According to PBEsol on HSE06 bands + spin-orbit coupling, tetragonal ZnSiN2 (I-42d) ((001) biaxial strain, ε = +0.5%) has a one-third of the trace of the electron mobility tensor at room temperature of 379.1 cm2/V·s, a mean electron mobility in the plane of strain at room temperature of 422.8 cm2/V·s, an electron mobility perpendicular to the strained plane at room temperature of 291.8 cm2/V·s, a p-type carrier mobility at room temperature (orientational average) of 46.53 cm2/V·s, a mean μ_p within the strained plane at room temperature of 47.80 cm2/V·s and a mobility of holes along the normal to the strained plane at room temperature of 44.00 cm2/V·s.
According to PBEsol on HSE06 bands + spin-orbit coupling, rhombohedral ordered Cd0.5Zn0.5Se (R3m) ((0001) biaxial strain, ε = -2%) has a one-third of the trace of the electron mobility tensor at room temperature of 780.9 cm2/V·s, a mean electron mobility in the plane of strain at room temperature of 756.0 cm2/V·s, an electron mobility perpendicular to the strained plane at room temperature of 830.8 cm2/V·s, a p-type carrier mobility at room temperature (orientational average) of 84.40 cm2/V·s, a mean μ_p within the strained plane at room temperature of 109.9 cm2/V·s and a mobility of holes along the normal to the strained plane at room temperature of 33.41 cm2/V·s.
According to PBEsol on HSE06 bands + spin-orbit coupling, tetragonal ZnHfN2 (I-42d) has a one-third of the trace of the electron mobility tensor at room temperature of 195.2 cm2/V·s, an electron mobility perpendicular to the c axis at room temperature of 196.4 cm2/V·s, a μ_e,∥c (300 K) of 192.9 cm2/V·s, a p-type carrier mobility at room temperature (orientational average) of 23.58 cm2/V·s, a basal-plane μ_p at room temperature of 22.59 cm2/V·s and a hole mobility μ_h along [001] at room temperature of 25.55 cm2/V·s.
According to PBEsol on HSE06 bands + spin-orbit coupling, InAlSb2 (P-4m2) has a one-third of the trace of the electron mobility tensor at room temperature of 7057 cm2/V·s, an electron mobility perpendicular to the c axis at room temperature of 7011 cm2/V·s, a μ_e,∥c (300 K) of 7149 cm2/V·s, a p-type carrier mobility at room temperature (orientational average) of 605.4 cm2/V·s, a basal-plane μ_p at room temperature of 663.4 cm2/V·s and a hole mobility μ_h along [001] at room temperature of 489.4 cm2/V·s. Measurements on Al0.5In0.5Sb (alloy, F-43m) find a hole mobility of 80 cm²/(V s) (298 K).
According to PBEsol on HSE06 bands + spin-orbit coupling, Ga2AlP2As (I-4m2) (-2.25% biaxial strain in the (001) plane) has a one-third of the trace of the electron mobility tensor at room temperature of 371.6 cm2/V·s, a mean electron mobility in the plane of strain at room temperature of 320.4 cm2/V·s, an electron mobility perpendicular to the strained plane at room temperature of 474.1 cm2/V·s, a p-type carrier mobility at room temperature (orientational average) of 449.6 cm2/V·s, a mean μ_p within the strained plane at room temperature of 493.8 cm2/V·s and a mobility of holes along the normal to the strained plane at room temperature of 361.3 cm2/V·s.
At the PBEsol on HSE06 bands + spin-orbit coupling level, trigonal GaAl2N3 (P-3m1) shows a one-third of the trace of the electron mobility tensor at room temperature of 521.8 cm2/V·s, an electron mobility perpendicular to the c axis at room temperature of 505.8 cm2/V·s, a μ_e,∥c (300 K) of 553.9 cm2/V·s, a p-type carrier mobility at room temperature (orientational average) of 32.69 cm2/V·s, a basal-plane μ_p at room temperature of 33.32 cm2/V·s and a hole mobility μ_h along [001] at room temperature of 31.43 cm2/V·s.
According to PBEsol on HSE06 bands + spin-orbit coupling, B4PAsSb2 (I-42m) (+1.5% biaxial strain in the (001) plane) (remark: doubtful) has a one-third of the trace of the electron mobility tensor at room temperature of 1170 cm2/V·s, a mean electron mobility in the plane of strain at room temperature of 1653 cm2/V·s, an electron mobility perpendicular to the strained plane at room temperature of 205.7 cm2/V·s, a p-type carrier mobility at room temperature (orientational average) of 2246 cm2/V·s, a mean μ_p within the strained plane at room temperature of 2223 cm2/V·s and a mobility of holes along the normal to the strained plane at room temperature of 2291 cm2/V·s.
At the PBEsol on HSE06 bands + spin-orbit coupling level, tetragonal B4P2AsSb (P-4m2) ([001] axis strained uniaxially by -1.5%) (remark: doubtful) shows a one-third of the trace of the electron mobility tensor at room temperature of 1516 cm2/V·s, an electron mobility μ_e in the loading direction at room temperature of 249.5 cm2/V·s, an average μ_e perpendicular to the stress direction at room temperature of 2149 cm2/V·s, a p-type carrier mobility at room temperature (orientational average) of 4224 cm2/V·s, a μ_h along the stress axis at room temperature of 4270 cm2/V·s and a 300 K mobility of holes averaged over directions perpendicular to the stress of 4201 cm2/V·s.
At the PBEsol on HSE06 bands + spin-orbit coupling level, GaAlP2 (R3m) shows a one-third of the trace of the electron mobility tensor at room temperature of 319.1 cm2/V·s, an electron mobility perpendicular to the c axis at room temperature of 294.0 cm2/V·s, a μ_e,∥c (300 K) of 369.3 cm2/V·s, a p-type carrier mobility at room temperature (orientational average) of 150.7 cm2/V·s, a basal-plane μ_p at room temperature of 164.7 cm2/V·s and a hole mobility μ_h along [001] at room temperature of 122.6 cm2/V·s.
According to PBEsol on HSE06 bands + spin-orbit coupling, half-Heusler LiZnAs (F-43m) ([110] axis strained uniaxially by +2%) has a one-third of the trace of the electron mobility tensor at room temperature of 1350 cm2/V·s, an electron mobility μ_e in the loading direction at room temperature of 1379 cm2/V·s, an average μ_e perpendicular to the stress direction at room temperature of 1335 cm2/V·s, a p-type carrier mobility at room temperature (orientational average) of 216.0 cm2/V·s, a μ_h along the stress axis at room temperature of 140.7 cm2/V·s and a 300 K mobility of holes averaged over directions perpendicular to the stress of 253.7 cm2/V·s. In the lab, LiZnAs (F-43m) shows a hole mobility of 30 cm²/(V s) (1e+17 carriers per cm³, 295 K, Hall mobility, Hall effect). In the lab, unstrained LiZnAs (F-43m) shows an electron mobility of 4.8 cm²/(V s).
At the PBEsol on HSE06 bands + spin-orbit coupling level, rhombohedral ordered Mg0.5Cd0.5S (R3m) ((0001) biaxial strain, ε = -1.5%) shows a one-third of the trace of the electron mobility tensor at room temperature of 284.5 cm2/V·s, a mean electron mobility in the plane of strain at room temperature of 280.5 cm2/V·s, an electron mobility perpendicular to the strained plane at room temperature of 292.5 cm2/V·s, a p-type carrier mobility at room temperature (orientational average) of 19.59 cm2/V·s, a mean μ_p within the strained plane at room temperature of 26.80 cm2/V·s and a mobility of holes along the normal to the strained plane at room temperature of 5.159 cm2/V·s.
At the PBEsol on HSE06 bands + spin-orbit coupling level, MgPbSnS3 (P3m1) shows a one-third of the trace of the electron mobility tensor at room temperature of 78.98 cm2/V·s, an electron mobility perpendicular to the c axis at room temperature of 61.17 cm2/V·s, a μ_e,∥c (300 K) of 114.6 cm2/V·s, a p-type carrier mobility at room temperature (orientational average) of 214.3 cm2/V·s, a basal-plane μ_p at room temperature of 184.9 cm2/V·s and a hole mobility μ_h along [001] at room temperature of 273.0 cm2/V·s.
According to PBEsol on HSE06 bands + spin-orbit coupling, SnS (Pnma) (+2.4% uniaxial strain along [001]) has a one-third of the trace of the electron mobility tensor at room temperature of 349.8 cm2/V·s, an electron mobility μ_e in the loading direction at room temperature of 349.2 cm2/V·s, an average μ_e perpendicular to the stress direction at room temperature of 350.1 cm2/V·s, a p-type carrier mobility at room temperature (orientational average) of 173.5 cm2/V·s, a μ_h along the stress axis at room temperature of 211.5 cm2/V·s and a 300 K mobility of holes averaged over directions perpendicular to the stress of 154.6 cm2/V·s. Experiment gives SnS (Pnma) an electron mobility of 92 cm²/(V s) (single crystal, 1.7e+18 carriers per cm³, 298 K, n-type, S-deficient SnS1-x (Sn:S about 1:0.96)). Experiment gives unstrained SnS (Pnma) a hole mobility of 90 cm²/(V s) (295 K).
At the PBEsol on HSE06 bands + spin-orbit coupling level, trigonal InGa2N3 (P3m1) ((0001) biaxial strain, ε = +2.4%) shows a one-third of the trace of the electron mobility tensor at room temperature of 2502 cm2/V·s, a mean electron mobility in the plane of strain at room temperature of 2494 cm2/V·s, an electron mobility perpendicular to the strained plane at room temperature of 2517 cm2/V·s, a p-type carrier mobility at room temperature (orientational average) of 54.01 cm2/V·s, a mean μ_p within the strained plane at room temperature of 71.93 cm2/V·s and a mobility of holes along the normal to the strained plane at room temperature of 18.17 cm2/V·s. Experimentally, InGa2N3 (alloy, P63mc) has an electron mobility of 65 cm²/(V s) (film, doped, 300 nm, 1.7e+19 carriers per cm³, along c, 295 K, Hall mobility, mid-infrared optical Hall effect).
At the PBEsol on HSE06 bands + spin-orbit coupling level, zincblende BP (F-43m) ([110] axis strained uniaxially by -1%) shows a one-third of the trace of the electron mobility tensor at room temperature of 1665 cm2/V·s, an electron mobility μ_e in the loading direction at room temperature of 1343 cm2/V·s, an average μ_e perpendicular to the stress direction at room temperature of 1826 cm2/V·s, a p-type carrier mobility at room temperature (orientational average) of 2571 cm2/V·s, a μ_h along the stress axis at room temperature of 4414 cm2/V·s and a 300 K mobility of holes averaged over directions perpendicular to the stress of 1650 cm2/V·s. In the lab, unstrained BP (F-43m) shows an electron mobility of 40 cm²/(V s) (300 K). In the lab, unstrained BP (sphalerite, low-temperature, F-43m) shows a hole mobility of 70 cm²/(V s) (298 K).
According to PBEsol on HSE06 bands + spin-orbit coupling, monoclinic AlB3N4 (Pm) has a one-third of the trace of the electron mobility tensor at room temperature of 102.0 cm2/V·s, an electron mobility μ_e in the loading direction at room temperature of 73.04 cm2/V·s, an average μ_e perpendicular to the stress direction at room temperature of 116.5 cm2/V·s, a p-type carrier mobility at room temperature (orientational average) of 29.59 cm2/V·s, a μ_h along the stress axis at room temperature of 15.36 cm2/V·s and a 300 K mobility of holes averaged over directions perpendicular to the stress of 36.71 cm2/V·s.
At the PBEsol on HSE06 bands + spin-orbit coupling level, zinc-blende BeS (F-43m) (+1.5% biaxial strain in the (110) plane) shows a one-third of the trace of the electron mobility tensor at room temperature of 439.3 cm2/V·s, a mean electron mobility in the plane of strain at room temperature of 459.1 cm2/V·s, an electron mobility perpendicular to the strained plane at room temperature of 399.5 cm2/V·s, a p-type carrier mobility at room temperature (orientational average) of 191.3 cm2/V·s, a mean μ_p within the strained plane at room temperature of 104.7 cm2/V·s and a mobility of holes along the normal to the strained plane at room temperature of 364.6 cm2/V·s.
At the PBEsol on HSE06 bands + spin-orbit coupling level, rhombohedral ordered Ga0.5Al0.5Sb (R3m) shows a one-third of the trace of the electron mobility tensor at room temperature of 10410 cm2/V·s, an electron mobility perpendicular to the c axis at room temperature of 11450 cm2/V·s and a μ_e,∥c (300 K) of 8340 cm2/V·s. In the lab, Ga0.5Al0.5Sb (alloy, F-43m) shows an electron mobility of 119 cm²/(V s) (film, 4.1e+17 carriers per cm³, 300 K, Hall mobility, n-type, Te-doped, in the dark).
At the PBEsol on HSE06 bands + spin-orbit coupling level, trigonal KGeSb (P3m1) shows a one-third of the trace of the electron mobility tensor at room temperature of 3111 cm2/V·s, an electron mobility perpendicular to the c axis at room temperature of 3713 cm2/V·s, a μ_e,∥c (300 K) of 1908 cm2/V·s, a p-type carrier mobility at room temperature (orientational average) of 297.5 cm2/V·s, a basal-plane μ_p at room temperature of 162.0 cm2/V·s and a hole mobility μ_h along [001] at room temperature of 568.4 cm2/V·s.
According to PBEsol on HSE06 bands + spin-orbit coupling, rocksalt SrS (Fm-3m) ([111] axis strained uniaxially by -0.8%) has a one-third of the trace of the electron mobility tensor at room temperature of 52.62 cm2/V·s, an electron mobility μ_e in the loading direction at room temperature of 52.55 cm2/V·s and an average μ_e perpendicular to the stress direction at room temperature of 52.65 cm2/V·s.
According to PBEsol on HSE06 bands + spin-orbit coupling, 4H-SnS2 ((0001) biaxial strain, ε = +4.5%) has a one-third of the trace of the electron mobility tensor at room temperature of 63.75 cm2/V·s, a mean electron mobility in the plane of strain at room temperature of 68.99 cm2/V·s, an electron mobility perpendicular to the strained plane at room temperature of 53.26 cm2/V·s, a p-type carrier mobility at room temperature (orientational average) of 26.37 cm2/V·s, a mean μ_p within the strained plane at room temperature of 8.309 cm2/V·s and a mobility of holes along the normal to the strained plane at room temperature of 62.51 cm2/V·s. Experiment gives SnS2 (P-3m1) an electron mobility of 18 cm²/(V s) (Hall mobility, n-type).
According to PBEsol on HSE06 bands + spin-orbit coupling, trigonal Ti2CN4 (P-3m1) has a one-third of the trace of the electron mobility tensor at room temperature of 26.45 cm2/V·s, an electron mobility perpendicular to the c axis at room temperature of 36.64 cm2/V·s, a μ_e,∥c (300 K) of 6.056 cm2/V·s, a p-type carrier mobility at room temperature (orientational average) of 28.66 cm2/V·s, a basal-plane μ_p at room temperature of 25.84 cm2/V·s and a hole mobility μ_h along [001] at room temperature of 34.28 cm2/V·s.
At the PBEsol on HSE06 bands + spin-orbit coupling level, GaAlN2 (Pmmn) shows a one-third of the trace of the electron mobility tensor at room temperature of 532.0 cm2/V·s, a mean electron mobility in the plane of strain at room temperature of 568.7 cm2/V·s, an electron mobility perpendicular to the strained plane at room temperature of 458.5 cm2/V·s, a p-type carrier mobility at room temperature (orientational average) of 133.3 cm2/V·s, a mean μ_p within the strained plane at room temperature of 68.50 cm2/V·s and a mobility of holes along the normal to the strained plane at room temperature of 262.8 cm2/V·s. When Al0.5Ga0.5N (alloy, P63mc) is measured, the electron mobility is 74 cm²/(V s) (film, 4.4e+18 carriers per cm³, n-type, Si-In co-doped). When Al0.5Ga0.5N (alloy, wurtzite, P63mc) is measured, the hole mobility is 2.7 cm²/(V s) (film, 2.2e+17 carriers per cm³, p-type, Mg-doped, on AlN/sapphire template).
At the PBEsol on HSE06 bands + spin-orbit coupling level, zincblende MgSe (under +1.2% shear between [001] and [110]) shows a one-third of the trace of the electron mobility tensor at room temperature of 317.3 cm2/V·s and a p-type carrier mobility at room temperature (orientational average) of 17.74 cm2/V·s.
According to PBEsol on HSE06 bands + spin-orbit coupling, rhombohedral ordered Sc0.5In0.5N (R3m) has a one-third of the trace of the electron mobility tensor at room temperature of 933.1 cm2/V·s, an electron mobility perpendicular to the c axis at room temperature of 1041 cm2/V·s, a μ_e,∥c (300 K) of 717.2 cm2/V·s, an electron mobility μ_e in the loading direction at room temperature of 717.2 cm2/V·s, an average μ_e perpendicular to the stress direction at room temperature of 1041 cm2/V·s and a p-type carrier mobility at room temperature (orientational average) of 27.93 cm2/V·s.
At the PBEsol on HSE06 bands + spin-orbit coupling level, trigonal ordered ZnS0.5Se0.5 (P3m1) ([0001] axis strained uniaxially by +0.75%) shows a one-third of the trace of the electron mobility tensor at room temperature of 474.8 cm2/V·s, an electron mobility μ_e in the loading direction at room temperature of 503.2 cm2/V·s, an average μ_e perpendicular to the stress direction at room temperature of 460.5 cm2/V·s, a p-type carrier mobility at room temperature (orientational average) of 70.08 cm2/V·s, a μ_h along the stress axis at room temperature of 24.44 cm2/V·s and a 300 K mobility of holes averaged over directions perpendicular to the stress of 92.90 cm2/V·s.
At the PBEsol on HSE06 bands + spin-orbit coupling level, trigonal NaGaSbH (P3m1) shows a one-third of the trace of the electron mobility tensor at room temperature of 193.7 cm2/V·s, an electron mobility perpendicular to the c axis at room temperature of 233.4 cm2/V·s, a μ_e,∥c (300 K) of 114.1 cm2/V·s, a p-type carrier mobility at room temperature (orientational average) of 192.5 cm2/V·s, a basal-plane μ_p at room temperature of 283.2 cm2/V·s and a hole mobility μ_h along [001] at room temperature of 11.06 cm2/V·s.
According to PBEsol on HSE06 bands + spin-orbit coupling, 2H-SiC ([0001] axis strained uniaxially by -4.5%) has a one-third of the trace of the electron mobility tensor at room temperature of 694.5 cm2/V·s, an electron mobility μ_e in the loading direction at room temperature of 478.2 cm2/V·s and a μ_h along the stress axis at room temperature of 848.9 cm2/V·s. In the lab, unstrained SiC (4H) shows an electron mobility of 1000 cm²/(V s) (bulk mobility, upper value). In the lab, unstrained SiC (6H, P63mc) shows a hole mobility of 40 cm²/(V s) (300 K, drift mobility).
At the PBEsol on HSE06 bands + spin-orbit coupling level, Sc3GaN4 (Cmmm) shows a one-third of the trace of the electron mobility tensor at room temperature of 449.7 cm2/V·s and a p-type carrier mobility at room temperature (orientational average) of 207.6 cm2/V·s.
At the PBEsol on HSE06 bands + spin-orbit coupling level, Mg3HgO4 (C2/m) shows a one-third of the trace of the electron mobility tensor at room temperature of 161.6 cm2/V·s.
According to PBEsol on HSE06 bands + spin-orbit coupling, tetragonal TaNO (I41md) has a one-third of the trace of the electron mobility tensor at room temperature of 172.2 cm2/V·s, an electron mobility perpendicular to the c axis at room temperature of 232.8 cm2/V·s, a μ_e,∥c (300 K) of 51.16 cm2/V·s, a mean electron mobility in the plane of strain at room temperature of 232.8 cm2/V·s, an electron mobility perpendicular to the strained plane at room temperature of 51.16 cm2/V·s and a p-type carrier mobility at room temperature (orientational average) of 105.1 cm2/V·s.
At the PBEsol on HSE06 bands + spin-orbit coupling level, HfSnO4 (Cmmm) (-2.25% biaxial strain in the (100) plane) shows a one-third of the trace of the electron mobility tensor at room temperature of 159.7 cm2/V·s, a mean electron mobility in the plane of strain at room temperature of 161.4 cm2/V·s and an electron mobility perpendicular to the strained plane at room temperature of 156.2 cm2/V·s.